C6H13ClN2 (Cmc21): theory against experiment

Volume
- measured: 8.37 Å³/atom (120 K, diffraction)
- calculated, r²SCAN+D4: 7.989 Å³/atom
- calculated, LDA: 7.316 Å³/atom
- calculated, MACE-MPA-0+D3(BJ) (machine-learned potential): 9.317 Å³/atom
- calculated, rev-vdW-DF2: 8.055 Å³/atom
- calculated, HSE06+D3(BJ): 8.179 Å³/atom
- calculated, rVV10: 8.052 Å³/atom
- calculated, r²SCAN+D3(BJ): 8.04 Å³/atom
- calculated, r²SCAN+rVV10: 7.95 Å³/atom